Crystal & Symmetry & Case & Theory & Volume per atom [A^3/atom] & observed \\
\hline
D022 NbPd$_3$ & I4/mmm & biaxially strained by +0.8% in the (100) plane & PET-OMat-S (machine-learned potential) & 16 & unstrained NbPd3 (I4/mmm): volume = 14.90 Å³/atom (diffraction) \\
Ca$_2$N$_2$Zn & I4/mmm & [110] axis strained uniaxially by -1.2% & PET-MAD-S 1.6 (machine-learned potential) & 16 & unstrained Ca2N2Zn (I4/mmm): volume = 16.26 Å³/atom (diffraction) \\
In & P6/mmm & - & GGA-PBEsol & 26 & In (I4/mmm): volume = 26.14 Å³/atom (diffraction) \\
ordered Sc$_{0.5}$In$_{0.5}$N & R$\bar{3}$m & biaxially strained by +3.6% in the (0001) plane & PET-OMat-S (machine-learned potential) & 13 & - \\
As$_2$GaIn$_6$P$_5$ & I4mm & biaxially strained by +0.8% in the (001) plane & GGA-PBEsol & 21 & - \\
CrPS4 & C2/m & spins ferromagnetic & rev-vdW-DF2 & 20 & CrPS4 (C2): volume = 20.16 Å³/atom (diffraction) \\
α-Ga2O3 & R-3c & +0.75% uniaxial strain along [1-100] & MACE-MPA-0 (machine-learned potential) & 10 & unstrained Ga2O3 (C2/m): volume = 10.44 Å³/atom (273 K, diffraction) \\
AsGaIn$_3$Sb$_3$ & Pmm2 & [010] axis strained uniaxially by +0.8% & GGA-PBEsol & 32 & - \\
Au$_3$Cu & Pm$\bar{3}$m & biaxially strained by +0.5% in the (001) plane & EAM (force field) & 16 & unstrained Au3Cu (Pm-3m): volume = 17.07 Å³/atom (diffraction) \\
N$_3$Nb$_2$Ta & Immm & - & GGA-PBEsol & 11 & - \\
boron nitride & F$\bar{4}$3m & biaxially strained by -0.8% in the (001) plane & MACE-MPA-0+D3(BJ) (machine-learned potential) & 6 & unstrained BN (F-43m): volume = 5.91 Å³/atom (diffraction) \\
LiMoN$_2$ & R3m & biaxially strained by +1% in the (10$\bar{1}$0) plane & SevenNet-l3i5 (machine-learned potential) & 10 & - \\
Al$_3$AsP$_2$ & P3m1 & [0001] axis strained uniaxially by -0.75% & GGA-PBE & 22 & - \\
Hf$_3$Pt & P6$_3$/mmc & at a pressure of 5 GPa & GGA-PBEsol & 19 & - \\
CoGe$_6$Tb$_4$Zn$_4$ & Cmc2$_1$ & - & GGA-PBE & 20 & - \\
Fe2Co4InSb & R-3m & - & MACE-MPA-0 (machine-learned potential) & 13 & - \\
zinc germanium diarsenide & P$\bar{4}$m2 & - & GGA-PBEsol & 22 & ZnGeAs2 (I-42d): volume = 22.40 Å³/atom (diffraction) \\
paraelectric hexagonal yttrium manganate & P6$_3$/mmc & - & GGA-PBEsol & 12 & YMnO3 (P63cm): volume = 12.41 Å³/atom (293 K, diffraction) \\
ordered Sn$_{0.5}$Si$_{0.5}$O$_2$ & P2 & - & rigid-ion Morse (force field) & 15 & - \\
Be$_2$CdHgTe$_4$ & P3m1 & - & PET-OMat-S (machine-learned potential) & 29 & - \\
Ge$_2$Pd$_6$Si & P$\bar{6}$ & - & GGA-PBEsol & 15 & - \\
AlGa$_4$InP$_6$ & R3 & biaxially strained by +1% in the (0001) plane & GFN1-xTB (tight binding) & 23 & - \\
CaLaNi2C6 & Fm-3m & - & GGA-PBEsol & 12 & - \\
ordered Hf$_{0.5}$Ti$_{0.5}$O$_2$ & P$\bar{4}$m2 & - & GGA-PBE & 11 & - \\